DFT results

When SrSeO3 in P21/m is calculated with r²SCAN, the clamped-ion dielectric permittivity ε(∞) is 3.29.
When DyPtGa in #62 is calculated with r²SCAN, the orientationally averaged coefficient of linear thermal expansion αL at 300 K from fully quasiharmonic r²SCAN calculations is 12.7 10⁻⁶/K and the absolute ratio of negative- to positive-Grüneisen mode contributions to thermal expansion at 300 K, calculated with r²SCAN is 0.0 %.
We ran HSE06 on NaBaCoH6 in #186 and found that its computed band gap Eg is 4.4 eV.
When CaPb in #221 is calculated with r2SCAN, for the best-conducting or the mean polarisation, the energy ħω_pl of the lowest plasma resonance (highest-conductivity or mean polarisation) is 11.99 eV.
When 3R-zirconium(II) chloride in #160 is calculated with r2SCAN+rVV10, the lowest optic-mode frequency ω_opt,min is 199 cm⁻¹ and the highest phonon frequency at Γ with the non-analytical term correction is 351 cm⁻¹.
When K2TeSe2 in #36 is calculated with HSE06, the computed band gap Eg is 1.3 eV.
When MoO3 in P31m is calculated with r²SCAN, the clamped-ion dielectric permittivity ε(∞) is 4.76, the frequency of the softest optical mode at the Brillouin-zone center is 121 cm⁻¹, the highest phonon frequency at Γ with the non-analytical term correction is 997 cm⁻¹ and the average polar-mode frequency ⟨ω⟩ is 299 cm⁻¹. Experimentally, MoO3 (Pnma) has an electronic permittivity of 5.7.
When BaTaNbO6 in #147 is calculated with PBEsol, the computed band gap Eg is 3.8 eV.
We ran phonons alone in r2SCAN, at 300 K on Ti4RhAg in #123 and found that its mean free path of conduction electrons at 300 K with the r2SCAN meta-GGA is 7.5 nm.
When Zr5TlSb2 in #140 is calculated with r2SCAN+rVV10, from the Fermi surface, the average plasma frequency ωp is 2.59 eV.
We ran r2SCAN+rVV10 on Hg2GeSe4 in I-4 and found that its V/N is 26 Å3/atom. In experiments on it, the volume is 25.93 Å³/atom (diffraction).
When zirconium triselenide (ZrSe3) in #11 is calculated with HSE06+D3, the computed band gap Eg is 0.7 eV. When it is measured, the optical gap is 1.1 eV (for indirect transitions, at room temperature, from a Tauc plot of absorption, on a single crystal).
We ran r²SCAN on Cs2NaGaF6 in #225 and found that its clamped-ion dielectric permittivity ε(∞) is 2.27, its frequency of the softest optical mode at the Brillouin-zone center is 84 cm⁻¹ and its highest phonon frequency at Γ with the non-analytical term correction is 495 cm⁻¹.
When 2H-stannic sulfide is calculated with a calculation of effective masses (r2SCAN on HSE06+D3's structure, without spin-orbit coupling), the abs(Ev↑ − Ev↓) is 0.00 eV.
When PbSnF6 in #1 (spin polarization neglected) is calculated with r²SCAN, the computed minimum direct energy gap is 5.81 eV.
When Ca2MgCd2 in #139 is calculated with r2SCAN, from the optical spectrum, the intraband plasma frequency is 4.68 eV.